SevenNet-l3i5 (machine-learned potential) gives Y2ScNbO7 (Cm) a mean atomic volume of 16.3 Å³ per atom.
PBEsol gives BiSeI (Pnma) a mean atomic volume of 32.0 Å³ per atom. In the lab, it shows a volume of 32.34 Å³/atom (293 K, diffraction).
MACE-MPA-0 (machine-learned potential) predicts that TaVSb2O10 (Cm) has a mean atomic volume of 13.7 Å³ per atom.
PET-MAD-S 1.6+D3(BJ) (machine-learned potential) predicts that WS2 (P63/mmc) has a mean atomic volume of 18.0 Å³ per atom. As measured, it has a volume of 17.68 Å³/atom (diffraction).
r²SCAN predicts that AuIn2 (Fm-3m) has a mean atomic volume of 23.6 Å³ per atom. Measurements on it find a volume of 22.91 Å³/atom (diffraction).
PET-OMat-S (machine-learned potential) predicts that LiAg (I41/amd) has a mean atomic volume of 16.5 Å³ per atom. In experiments on LiAg (Pm-3m), the volume is 15.90 Å³/atom (diffraction).
CHGNet 0.3.0 (machine-learned potential) predicts that TaNb2VO8 (P-1) has a mean atomic volume of 12.2 Å³ per atom.
r²SCAN gives In6SbAs4P (Cm) a mean atomic volume of 29.0 Å³ per atom.
LDA gives ordered Zn0.5Cd0.5In2O4 (F-43m) a mean atomic volume of 13.1 Å³ per atom.
LDA gives Ta4NbWC2N4 (Imm2) a mean atomic volume of 11.1 Å³ per atom.
PET-OMAD-S+D3(BJ) (machine-learned potential) gives 2H-SnS2 (P-3m1) a mean atomic volume of 21.0 Å³ per atom.
PBE predicts that Mg4Se3S (Pm-3m) has a mean atomic volume of 20.1 Å³ per atom.
LDA gives ε-Cu3Sn (Pmmn) a mean atomic volume of 13.4 Å³ per atom. When it is measured, the volume is 14.05 Å³/atom (diffraction).
r²SCAN predicts that Pb2Bi2Fe2ZrTiO12 (C2) (remark: not the ground state) has a mean atomic volume of 13.8 Å³ per atom.
PET-MAD-S 1.6 (machine-learned potential) gives Zr2CSe (R-3m) a mean atomic volume of 16.6 Å³ per atom.
r²SCAN predicts that HfWO5 (Pmc21) has a mean atomic volume of 16.3 Å³ per atom.
PBEsol predicts that 2H-Si has a mean atomic volume of 20.1 Å³ per atom. In the lab, Si (Fd-3m) shows a volume of 20.02 Å³/atom (298 K, diffraction).
r²SCAN gives CaCu5-type SrCu5 a mean atomic volume of 15.7 Å³ per atom. Experimentally, it has a volume of 16.21 Å³/atom (diffraction).
r²SCAN predicts that ordered Zr0.25Ti0.75Re2 (P3m1) has a mean atomic volume of 16.4 Å³ per atom.
PET-OMat-S (machine-learned potential) gives ordered Hf0.5Zr0.5N (P4/mmm) a mean atomic volume of 11.9 Å³ per atom.
RPBE predicts that TaNbO5 (Pmn21) has a mean atomic volume of 14.5 Å³ per atom.
LDA gives B2SbP (P-4m2) a mean atomic volume of 14.1 Å³ per atom.
rev-vdW-DF2 gives MnOF (Pnma) a mean atomic volume of 11.4 Å³ per atom.
PBE predicts that Ga3Al2P5 (R3m) has a mean atomic volume of 20.9 Å³ per atom.